{"formula": "TaPt₂", "sg": "I4/mmm", "xc": "r²SCAN+SOC", "volume [Å³ per atom]": 16.1, "observed": "TaPt2 (Cmcm): volume 15.90 Å³/atom (diffraction)"}
{"formula": "Hf₆InPb", "sg": "P6̄m2", "xc": "SevenNet-0 (machine-learned potential)", "volume [Å³ per atom]": 22.2}
{"formula": "Ba5SrO6", "sg": "C2/m", "xc": "HSE", "volume [Å³ per atom]": 20.5}
{"formula": "MgHg2Zn2Te5", "sg": "Imm2", "xc": "SevenNet-0 (machine-learned potential)", "volume [Å³ per atom]": 33.3}